Calculated properties

| formula | space group | method | volume per atom [Å3/atom] | measured |
|---|---|---|---|---|
| orthorhombic NaIO₃ | Pnma, #62 | PBEsol | 15 | volume = 14.94 Å³/atom (diffraction) |